Formula	Symmetry	Theory	V/N [Å^3/atom]	experiment
NaTlIBr	R3m	r2SCAN+rVV10	33.6	-
PuBa6O8	No. 225	r2SCAN+U	21.6	-
WPaO4	No. 119	r2SCAN+U	15.4	-
Cs2U3S8	C2/m	r2SCAN+rVV10	33.9	-
AgSBr	No. 12	r2SCAN+rVV10	23.9	-
Sn4GaPd3Sr2	No. 115	r²SCAN	23.5	-
In2Zn3Sr3	No. 63	r²SCAN	27.9	-
Sm3Sb5O12	No. 217	r²SCAN	16.4	volume = 16.80 Å³/atom (diffraction)
Al2Ir2CrTi2Mg	No. 115	r²SCAN	14.5	-
NiRa2PoO6	No. 166	r2SCAN+U	15.4	-
KSb2Se4	P-1	r2SCAN+rVV10	29.1	-
Mg8Ga2Ge	C2/m	r²SCAN	20.9	-
MnAgO2	No. 12	r2SCAN+U	12.6	-
UBa2S6	No. 137	r2SCAN+rVV10	25.9	volume = 25.62 Å³/atom (100 K, diffraction)
SnMg2LaN	No. 123	r²SCAN	20.7	-
KC2N3	No. 14	r²SCAN	15.2	volume = 17.37 Å³/atom (diffraction)
Ba8Bi5S	I-4	r2SCAN+rVV10	40.8	-
PtNi2Co	No. 119	r²SCAN	12.0	-
MgBaBr4	No. 88	r2SCAN+rVV10	33.2	-
ScNa3K3Br8	No. 166	r2SCAN+rVV10	31.2	-
ordered Rb0.5K1.5RuO4	No. 164	r²SCAN	19.5	-
Zn3La4Ge	No. 123	r²SCAN	26.6	-
PbK2Br4	No. 65	r2SCAN+rVV10	39.0	-
CdLiRbO2	No. 12	r²SCAN	16.2	-